We ran optB86b-vdW on Cs2TeI6 (Fm-3m) and found that its total magnetic moment per atom is 0.00 μB/atom. When Rb2GaTiCl6 (C2/m) is calculated with r²SCAN+U, the formation enthalpy is -1.81 eV atom⁻¹. When CaCo2MnO6 (Cmcm) is calculated with r²SCAN+U, the density ρ is 4.55 g cm⁻³ and the formation energy ΔEcp relative to the most competing phases is -20 meV/atom. When BaHg2Tl2 (P42/mnm) is calculated with DFT-r2SCAN, the total magnetic moment per atom is 0.00 μB/atom. When Fe2Se3 (Cc, No. 9) is calculated with DFT-HSE06 (remark: from a coarse k-mesh), the average altermagnetic spin splitting (HSE06) is 0.034 eV. When Li5SeS2 (P3m1, No. 156) is calculated with DFT-HSE06, the theoretical Eg is 1.94 eV. We ran r²SCAN+D4 on S5Cl6O4 (C2, No. 5) and found that its theoretical direct band gap is 2.42 eV. We ran DFT-r2SCAN on AuNa2As (P4_1, No. 76) and found that its total magnetic moment per atom is 0.00 μB/atom. When CoLaC (P4_2/mmc, No. 131) is calculated with DFT-PBE, the total magnetic moment per atom is 0.00 μB/atom. When In2BaP2 (P6_3/mmc, No. 194) is calculated with DFT-PBE, the volume is 28.6 Å³ per atom. Measurements on In2BaP2 (P21/m) find a volume of 26.92 Å³/atom (90 K, diffraction). When CsCu2VSe4 (Ama2) is calculated with DFT-r2SCAN, the theoretical direct band gap is 1.22 eV. When Hg3Na5 (Cmmm, No. 65) is calculated with DFT-PBE, the density ρ is 5.34 g cm⁻³, the formation energy ΔEcp relative to the most competing phases is 15 meV/atom, the cohesive energy of the solid is 0.94 eV atom⁻¹ and the DOS(EF) is 0.43 per eV per atom. When Sr2ZnMoO6 (I4/m) is calculated with DFT-PBE, the total magnetic moment per atom is 0.00 μB/atom. When LiMnN (P4/nmm) is calculated with DFT-r2SCAN, the total magnetic moment per atom is 0.00 μB/atom. We ran DFT-r2SCAN on ZrFeP (Pnma) and found that its volume is 14.1 Å³ per atom. We ran DFT-r2SCAN on IrRuNbSi (Cmc2_1, No. 36) and found that its total magnetic moment per atom is 0.00 μB/atom. When SnIBr (Pnma, No. 62) (start: r²SCAN) is calculated with GW (G0W0@r²SCAN), the theoretical Eg is 3.47 eV. When Nb3Li2B4O3 (P-3m1, No. 164) is calculated with DFT-PBE, the total magnetic moment per atom is 0.02 μB/atom. When ZnRb4Sb2 (R-3m, No. 166) is calculated with DFT-PBE, the density ρ is 3.15 g cm⁻³, the formation energy ΔEcp relative to the most competing phases is -53 meV/atom and the cohesive energy of the solid is 1.80 eV atom⁻¹. When Ba2MgSi2O7 (C2/c) is calculated with DFT-HSE06, the theoretical direct band gap is 6.40 eV, the density ρ is 4.32 g cm⁻³ and the formation energy ΔEcp relative to the most competing phases is 5 meV/atom. Measurements on Ba2MgSi2O7 (phase not stated) find a density of 4.26 g/cm³ (Eu-doped). When WCa2PN5 (Pmc2_1, No. 26) is calculated with DFT-r2SCAN, the volume is 11.9 Å³ per atom. When Fe2CoF6 (C2/m, No. 12) is calculated with r²SCAN+U, the total magnetic moment per atom is 0.56 μB/atom. We ran r²SCAN+D4 on C2H5SBr (P21) and found that its formation enthalpy is -0.14 eV atom⁻¹. We ran DFT-PBEsol on Cd3FeS4O16 (Pm, No. 6) (remark: the magnetic order is undecided) and found that its total magnetic moment per atom is 0.17 μB/atom.